First-principles data

crystal & space group & case & functional & remark & V/N [A^3/atom] & measured \\
\hline
4H-zinc sulphide & - & -0.75% isotropic strain within the (0001) plane & Stillinger-Weber (force field) & - & 19.6 & unstrained ZnS (4-layer polytype, P63mc): volume 19.81 Å³/atom (diffraction) \\
MnFe2Pt2Co7 & Pmm2, orthorhombic & - & MACE-MPA-0 (machine-learned potential) & - & 12.2 & - \\
GaAl3As4 & Cm, monoclinic & Cm site ordering, fraction of unlike pairs = 42% & GFN1-xTB (tight binding) & - & 22.2 & - \\
Ba2SnPbO6 & Fm-3m, cubic & -0.8% isotropic strain within the (110) plane & DFT (PBEsol) & - & 14.7 & - \\
TiNbCo4 & F-43m, cubic & - & PET-OMat-S (machine-learned potential) & - & 12.4 & - \\
lautite (CuAsS) & Pnma & +2.25% biaxial strain in the (001) plane & DFT (PBEsol) & - & 19.2 & unstrained CuAsS (Pnma): volume 19.35 Å³/atom (298 K, diffraction) \\
tetragonal germania & - & initial structure: rutile & PBE+D3(BJ) & - & 9.6 & volume 9.23 Å³/atom (diffraction) \\
Janus SnSSe & P3m1, trigonal & under 2 GPa pressure & PBE+D3(BJ) & - & 22.8 & - \\
GeSi2O6 & C222 & +1.2% biaxial strain in the (100) plane & rigid-ion Morse (force field) & - & 15.1 & - \\
HfSi7C8 & P3m1, trigonal & - & PET-OMAD-S (machine-learned potential) & - & 11.0 & - \\
HfVTi2O8 & P422, tetragonal & - & MACE-MPA-0 (machine-learned potential) & - & 10.1 & - \\
Hf3Ti2N5 & R-3m & -2.4% biaxial strain in the (0001) plane & MACE-MPA-0 (machine-learned potential) & - & 10.6 & - \\
ZrTi3Si2Ge2 & Pm, monoclinic & -0.5% isotropic strain within the (001) plane & PET-OMat-S (machine-learned potential) & - & 16.2 & - \\
magnesium metasilicate (MgSiO3) & C2/m, monoclinic & under 6 GPa pressure & PET-OMAD-S (machine-learned potential) & - & 9.6 & MgSiO3 (Pbca) at ambient pressure: volume 10.41 Å³/atom (diffraction) \\
Zr4TaC5 & I4/mmm & -0.8% uniaxial strain along [100] & DFT (PBEsol) & - & 12.3 & - \\
Cr3GeP & P-421m & - & DFT (PBEsol) & - & 13.5 & - \\
FeCo2 & I4/mmm & - & CHGNet 0.3.0 (machine-learned potential) & doubtful: it relaxed to a cell whose proportions differ from the given one's by over 8% & 11.0 & - \\
Si3GeC2 & Cc, monoclinic & - & DFT (PBEsol) & - & 13.3 & - \\
cubic cesium lead trichloride & - & - & DFT (PBEsol) & - & 35.5 & volume 35.22 Å³/atom (diffraction) \\
CdIn2Se4 & P-42m & -3.6% uniaxial strain along [100] & CHGNet 0.3.0 (machine-learned potential) & - & 31.2 & - \\
CoNi5Al6 & P2/m, monoclinic & - & DFT (PBE) & - & 12.0 & - \\
GaIn2N2As & P3m1, trigonal & - & DFT (PBE) & - & 18.6 & - \\
scandium aluminate (ScAlO3) & I4/mcm, tetragonal & - & SCAN & - & 9.3 & ScAlO3 (Pnma): volume 9.30 Å³/atom (283 K, diffraction) \\
MnZn & Pm-3m & - & DFT (PBEsol) & - & 12.7 & volume 14.47 Å³/atom (diffraction) \\
TiW & Cmmm, orthorhombic & - & r2SCAN meta-GGA & - & 16.0 & - \\
HgV2P4O14 & P-1, triclinic & -1% isotropic strain within the (010) plane & SevenNet-l3i5 (machine-learned potential) & - & 13.0 & unstrained HgV2P4O14 (P-1): volume 12.29 Å³/atom (diffraction) \\
Heusler ScCu2In & Fm-3m, cubic & - & DFT-LDA & - & 15.1 & volume 16.09 Å³/atom (diffraction) \\
ZrSiO4 & Cmmm & - & PW91 & - & 10.5 & ZrSiO4 (I41/amd): volume 10.93 Å³/atom (diffraction) \\
PbGe4Se3Te2 & R3m & +1.2% biaxial strain in the (0001) plane & optB88-vdW & - & 28.2 & - \\
LaPbAlZrO6 & F-43m, cubic & - & DFT-LDA & - & 12.0 & - \\
orthorhombic silicon disulfide & Ibam, orthorhombic & - & optB88-vdW & - & 24.4 & volume 24.65 Å³/atom (diffraction) \\
Hf2GeSiO8 & Imm2 & - & r2SCAN meta-GGA & - & 10.5 & - \\